Calculated properties

* PdCo3Ni3 in R3m: r²SCAN volumetric mass density 9.581 g/cm^3, mean NN distance 2.461 Å, lattice parameter a 2.532 Å, c 43.03 Å, average distance from the Pd site to its 12 nearest neighbors 2.597 Å
* LiAg₂TaSe₄ in I-4, -1.5% uniaxial strain along [100]: r²SCAN (remark: doubtful) electron effective mass m* 0.78 m_0
* In₄AsSb₃ in Pmm2: PBEsol V/N 33.0 A^3/atom
* Ba₄YSbSe₈ in Cmmm: HSE06 calculated E_gap 0.34 eV
* Ta3Cr4 in I4/mmm: PBEsol DOS near EF (about ±0.2 eV) 0.767 states/eV per atom, Hill shear modulus 81.35 GPa, aggregate Young's modulus Y (VRH) 219.4 GPa, single-crystal elastic constant C11 418.9 GPa, single-crystal elastic constant C12 145.7 GPa, single-crystal elastic constant C13 158.9 GPa
* Y₃PdMg₂ in P4/mmm: WC (remark: doubtful: it includes the strain energy of another functional's geometry) formation energy -0.34 eV/atom
* Ba₂SiO₄ in P2₁/m, -1.2% biaxial strain in the (100) plane: r²SCAN elastic strain energy 1.722 meV/atom, average in-plane normal stress (+ tensile, − compressive) -1.081 GPa
* ZrTa₃C₄ in C2/m: r²SCAN minimum first-shell coordination distance d_min of Zr 2.304 Å, largest Zr–ligand distance in the first coordination shell 2.308 Å
* Fe₄Ir in I4/m, +1.2% biaxial strain in the (100) plane: PBEsol c 2.869 Å, volumetric mass density 11.57 g/cm^3, mean NN distance 2.457 Å, minimum first-shell coordination distance d_min of Ir 2.535 Å, largest Ir–ligand distance in the first coordination shell 2.869 Å, εzz (z normal to the (100) plane) -1.130 %
* ZrSnSe2S2 in P-4, +1.6% biaxial strain in the (110) plane: r²SCAN electron effective mass m* 0.64 m_0
* CaPtO₃ in P6₃22: HSE06 formation energy -1.58 eV/atom
* Sc3HfAg4 in P4/mmm: r²SCAN DOS near EF (about ±0.2 eV) 0.898 states/eV per atom, Hill shear modulus 28.96 GPa, aggregate Young's modulus Y (VRH) 78.85 GPa, single-crystal elastic constant C11 109.4 GPa, single-crystal elastic constant C12 87.62 GPa, single-crystal elastic constant C13 84.42 GPa
* Na₂ZrSeO₆ in R-3, +1% biaxial strain in the (0001) plane: PBEsol elastic strain energy 1.815 meV/atom, average in-plane normal stress (+ tensile, − compressive) 2.920 GPa
* LaYAl2O6 in P-3m1: evGW0@r²SCAN calculated E_gap 5.45 eV
* Mg₆SnSiNF in F-43m, -2.4% uniaxial strain along [111], other dimensions held: r²SCAN elastic strain energy 4.229 meV/atom, tension-positive uniaxial stress -3.567 GPa
* Ga4Al4TeSe7 in P3m1, +0.75% biaxial strain in the (0001) plane: r²SCAN+D3(BJ) harmonic mean of the directional hole effective masses 0.290 m_0, elastic strain energy 1.017 meV/atom, average in-plane normal stress (+ tensile, − compressive) 0.899 GPa
* TiMoSe₂Te₂ in P3m1, +2.4% biaxial strain in the (0001) plane, other dimensions held: rev-vdW-DF2 (remark: doubtful: the average over energy may be far from the value at the Fermi level itself, and can even change the other way) DOS near EF (about ±0.2 eV) 0.343 states/eV per atom
* Cd₃MgS₂Te₂ in Pmm2: HSE06 calculated E_gap 1.77 eV
* LiC₂N₃ in Cmcm: r²SCAN calculated Eg^dir 4.564 eV
* YCo₂NiGa₄ in R-3m, -1% uniaxial strain along [0001]: HISS V/N 14.5 A^3/atom
* Pt₁₆ZrBi in C2/m: HSE06 V/N 15.8 A^3/atom
* LaInSe₃ in R3m: r²SCAN+D3(BJ) volumetric mass density 5.243 g/cm^3, mean NN distance 2.712 Å, lattice parameter a 4.299 Å, c 29.13 Å, average distance from the La site to its 6 nearest neighbors 2.980 Å; vs experiment: LaInSe3 (hexagonal): density 5.78 g/cm³ (directly measured density, not X-ray)
* TiCrIrZn in F-43m, -2% uniaxial strain along [001]: PBEsol calculated E_gap 0.00 eV
* Ge₂Cu₃ZnO₆ in P4mm, on the lattice of Ge2Sn3ZnO6: PBEsol+DMFT calculated E_gap 1.44 eV
* Ba2CaMgCd2P2As2 in Cm: PET-MAD-S 1.6 (machine-learned potential) V/N 26.2 A^3/atom
* GaIn₄AsP₄ in R3m: rMS-RPBEl (remark: doubtful: it includes the strain energy of another functional's geometry) formation energy -0.23 eV/atom
* AuInSnTe₄ in I-4: HSE06 V/N 34.4 A^3/atom
* wurtzite InSb: PET-MAD-S 1.6 (machine-learned potential) V/N 35.0 A^3/atom; vs experiment: InSb (F-43m): volume 33.98 Å³/atom (diffraction)
* CsH in Fm-3m, on the lattice of RbH: PBEsol Hill shear modulus 9.24 GPa, aggregate Young's modulus Y (VRH) 23.57 GPa, single-crystal elastic constant C11 48.13 GPa, single-crystal elastic constant C12 2.12 GPa, single-crystal elastic constant C44 4.47 GPa
* Pb5CdSn2Se8 in Cm: PET-OMat-S (machine-learned potential) (remark: without LO-TO splitting) maximum zone-center phonon frequency (no LO-TO splitting) 151 cm^-1
* Hf₂PdNi₃Al₂ in P3m1: PBEsol V/N 14.7 A^3/atom
* chalcopyrite ZnSiP₂, -1.6% biaxial strain in the (110) plane: evGW0@r²SCAN calculated Eg^dir 1.862 eV; vs experiment: unstrained ZnSiP2 (chalcopyrite, I-42d): smallest direct gap 2.96 eV (298 K, at Gamma)